DFT results

We ran DFT-PBE on Mg₁₅La₆Mn₈C [Fm-3m] and found that its cell length a is 14.04 Å.

We ran DFT-PBE on HfZr₃O₈ [P1] and found that its cell length a is 5.179 Å, its b is 5.231 Å, its c is 5.365 Å, its density is 6.723 g/cm3, its average nearest-neighbor distance is 2.091 Å and its shortest bond length from Hf to its first coordination sphere is 2.047 Å.

When Zn5C2Te [P-62m] is calculated with DFT-PBE, the cell length a is 6.385 Å, the c is 3.872 Å, the density is 5.813 g/cm3, the average nearest-neighbor distance is 2.115 Å, the shortest bond length from Zn to its first coordination sphere is 1.936 Å and the largest Zn–ligand distance in the first coordination shell is 2.069 Å.

When HfZrCl8 [P2] (+1.5% biaxial strain in the (001) plane) is calculated with PBE+D3(BJ), the cell length a is 6.286 Å, the b is 7.505 Å, the c is 6.304 Å, the density is 3.271 g/cm3, the average nearest-neighbor distance is 2.389 Å and the shortest bond length from Cl to its first coordination sphere is 2.311 Å.

When delafossite LaCuO₂ is calculated with DFT (r2SCAN), the cell length a is 3.845 Å, the c is 16.95 Å, the density is 5.383 g/cm3 and the average nearest-neighbor distance is 1.964 Å. Measurements on it find a = 3.833, c = 17.092 Å (delafossite).

When CdCuMnO₄ [Cmcm] is calculated with PBE+U, the cell length a is 6.011 Å, the b is 9.025 Å and the c is 6.659 Å.

When hexagonal iron germanide (spin-unpolarized) is calculated with DFT-PBEsol, the cell length a is 4.928 Å, the c is 3.867 Å, the density is 7.868 g/cm3 and the average nearest-neighbor distance is 2.411 Å. Measurements on FeGe (B35 (CoSn-type) kagome, above CDW transition, P6/mmm) find a = 4.983, c = 4.049 Å (single crystal, 150 K, synchrotron single-crystal XRD).

When K2Ni3SnF12 [R-3m] is calculated with PBE+U, the cell length a is 7.298 Å and the c is 19.06 Å.

We ran DFT-PBEsol on InSbSe₃ [R3m] (under 8 GPa) and found that its cell length a is 3.921 Å, its c is 24.65 Å, its density is 7.188 g/cm3, its average nearest-neighbor distance is 2.712 Å, its shortest bond length from Se to its first coordination sphere is 2.684 Å and its largest Se–ligand distance in the first coordination shell is 2.864 Å. Measurements on InSbSe3 (α, orthorhombic) at ambient pressure find a density of 6.11 g/cm³ (calculated from lattice parameters).

We ran DFT-PBE on InAlSb2 [R3m] (-1% uniaxial strain along [0001]) and found that its cell length a is 4.551 Å, its c is 22.04 Å, its density is 4.856 g/cm3, its average nearest-neighbor distance is 2.729 Å, its shortest bond length from Sb to its first coordination sphere is 2.675 Å and its largest Sb–ligand distance in the first coordination shell is 2.852 Å.

When IrCo₂ [C2/c] is calculated with DFT-PBE, the cell length a is 7.764 Å, the b is 4.514 Å, the c is 4.912 Å, the density is 14.08 g/cm3, the average nearest-neighbor distance is 2.559 Å and the ∠(a, c) of the conventional cell is 121.8 °.

When sarcopside-type Ni3P2O8 [P21/c] (+1% uniaxial strain along [010]) is calculated with DFT-PBEsol, the cell length a is 5.757 Å, the b is 4.710 Å, the c is 10.03 Å, the density is 4.471 g/cm3, the average nearest-neighbor distance is 1.661 Å and the shortest bond length from Ni to its first coordination sphere is 1.988 Å. Experiment gives Ni3P2O8 (P21/c) a = 5.831, b = 4.698, c = 10.11 Å (powder X-ray Rietveld refinement, on the paper's own axes).

When AlVAs2Br2 [I-4m2] (+1% biaxial strain in the (001) plane) is calculated with DFT-PBEsol (remark: doubtful), the cell length a is 5.019 Å, the c is 10.63 Å, the density is 4.804 g/cm3, the average nearest-neighbor distance is 2.512 Å, the shortest bond length from V to its first coordination sphere is 2.512 Å and the largest V–ligand distance in the first coordination shell is 2.556 Å.

We ran PBE+D3(BJ) on W3SnSe5Te3 [Pm] (-4.5% uniaxial strain along [010]) and found that its cell length a is 6.307 Å, its b is 3.286 Å, its c is 13.03 Å, its density is 8.902 g/cm3, its average nearest-neighbor distance is 2.595 Å and its shortest bond length from W to its first coordination sphere is 2.528 Å.

We ran DFT-PBEsol on In3AlN3Sb [Pmm2] and found that its cell length a is 3.646 Å, its b is 7.272 Å, its c is 5.380 Å, its density is 6.230 g/cm3, its average nearest-neighbor distance is 2.138 Å and its shortest bond length from Al to its first coordination sphere is 1.935 Å.

When hexagonal pentatantalum trisilicide is calculated with DFT-PBE, the cell length a is 7.525 Å, the c is 5.275 Å, the density is 12.70 g/cm3 and the average nearest-neighbor distance is 2.611 Å. In the lab, it shows a = 7.47, c = 5.23 Å (D8_8) and a density of 13.06 g/cm³ (hexagonal, theoretical density).

When Sc₆GaN₇ [Immm] ((100) in-plane biaxial strain of -0.5%) is calculated with DFT-PBEsol, the cell length a is 3.150 Å, the b is 4.444 Å, the c is 21.78 Å, the density is 4.766 g/cm3, the average nearest-neighbor distance is 2.203 Å and the shortest bond length from N to its first coordination sphere is 2.171 Å.

When GaInO₃ [C2/m] is calculated with DFT-PBEsol, the cell length a is 11.23 Å, the b is 3.151 Å, the c is 6.757 Å, the density is 6.668 g/cm3, the average nearest-neighbor distance is 1.972 Å and the ∠(a, c) of the conventional cell is 104.3 °.

We ran r2SCAN+D3(BJ) on 1T-titanium diselenide ((0001) in-plane biaxial strain of +2%) and found that its cell length a is 3.606 Å, its c is 5.938 Å, its density is 5.111 g/cm3, its average nearest-neighbor distance is 2.561 Å, its shortest bond length from Ti to its first coordination sphere is 2.561 Å and its largest Ti–ligand distance in the first coordination shell is 2.561 Å. Experimentally, unstrained TiSe2 (hexagonal, P-3m1) has a density of 5.26 g/cm³. Experimentally, unstrained TiSe2 (trigonal C6, P-3m1) has a = 3.548, c = 5.988 Å (298 K).

When YVFe11 [Imm2] is calculated with DFT-PBE, the cell length a is 4.678 Å, the b is 8.400 Å and the c is 8.469 Å.

When Co₂Cu₂AlGaAs₂ [Pm] ((100) in-plane biaxial strain of -1.2%) is calculated with DFT-PBE, the cell length a is 5.854 Å, the b is 3.304 Å, the c is 5.786 Å, the density is 7.293 g/cm3, the average nearest-neighbor distance is 2.351 Å and the shortest bond length from Ga to its first coordination sphere is 2.395 Å.

We ran DFT (r2SCAN) on thorium dodecaboride (ThB₁₂) [Fm-3m] (under 2.5 GPa) and found that its cell length a is 7.572 Å, its density is 5.535 g/cm3, its average nearest-neighbor distance is 1.824 Å, its shortest bond length from B to its first coordination sphere is 1.742 Å, its largest B–ligand distance in the first coordination shell is 1.806 Å and its volumetric strain is -1.042 %. In experiments on ThB12 (fcc, Fm-3m) at ambient pressure, a = 7.612 Å.

We ran DFT-PBEsol on Mg2AsCl [P3m1] (-2.4% biaxial strain in the (0001) plane) and found that its cell length a is 3.935 Å, its c is 6.578 Å, its density is 2.993 g/cm3, its average nearest-neighbor distance is 2.518 Å, its shortest bond length from As to its first coordination sphere is 2.551 Å and its largest As–ligand distance in the first coordination shell is 2.638 Å.

When LaIr₃ [R-3m] (under 4 GPa) is calculated with DFT (r2SCAN), the cell length a is 5.356 Å, the c is 26.44 Å, the density is 16.28 g/cm3, the average nearest-neighbor distance is 2.739 Å, the shortest bond length from La to its first coordination sphere is 3.093 Å and the largest La–ligand distance in the first coordination shell is 3.695 Å. As measured, LaIr3 (rhombohedral PuNi3 type, R-3m) at ambient pressure has a = 5.32, c = 26.34 Å (hexagonal setting, diffraction).

We ran DFT (r2SCAN) on Hf₂NbTi₂C₅ [Imm2] and found that its cell length a is 3.174 Å, its b is 4.496 Å, its c is 15.86 Å, its density is 8.890 g/cm3, its average nearest-neighbor distance is 2.215 Å and its shortest bond length from C to its first coordination sphere is 2.175 Å.

We ran DFT-PBE on LuMn₆GaGe₅ [P6mm] and found that its cell length a is 5.156 Å and its c is 8.132 Å.

When SrPbTi₂O₆ [Pmm2] ((010) in-plane biaxial strain of -1.5%) is calculated with DFT-PBEsol, the cell length a is 3.834 Å, the b is 7.874 Å, the c is 3.937 Å, the density is 6.798 g/cm3, the average nearest-neighbor distance is 2.033 Å and the shortest bond length from Sr to its first coordination sphere is 2.650 Å.

When MoWO₆ [Amm2] ((001) in-plane biaxial strain of -0.8%) is calculated with DFT-PBEsol, the cell length a is 7.333 Å, the b is 5.443 Å, the c is 5.562 Å, the density is 5.622 g/cm3, the average nearest-neighbor distance is 1.784 Å and the shortest bond length from Mo to its first coordination sphere is 1.734 Å.

When GeSi₄ [R3m] is calculated with DFT-PBEsol, the cell length a is 3.873 Å, the c is 47.40 Å, the density is 2.993 g/cm3, the average nearest-neighbor distance is 2.360 Å, the shortest bond length from Ge to its first coordination sphere is 2.381 Å and the largest Ge–ligand distance in the first coordination shell is 2.401 Å.

We ran DFT-PBEsol on potassium orthostannate (K₄SnO₄) [P-1] ((001) in-plane biaxial strain of -1%) and found that its cell length a is 6.422 Å, its b is 6.424 Å, its c is 9.848 Å, its density is 3.170 g/cm3, its average nearest-neighbor distance is 2.281 Å and its shortest bond length from Sn to its first coordination sphere is 1.969 Å. Experimentally, unstrained K4SnO4 (P-1) has a density of 3.12 g/cm³.

We ran DFT-PBE on Hf₅CN₄ [R-3m] ((0001) in-plane biaxial strain of -2.4%) and found that its cell length a is 3.147 Å, its c is 40.22 Å, its density is 13.87 g/cm3, its average nearest-neighbor distance is 2.247 Å, its shortest bond length from Hf to its first coordination sphere is 2.244 Å and its largest Hf–ligand distance in the first coordination shell is 2.295 Å.

When AgIn₃ [P4/mmm] is calculated with DFT-PBE, the cell length a is 3.314 Å, the c is 8.842 Å, the density is 7.736 g/cm3 and the average nearest-neighbor distance is 3.115 Å.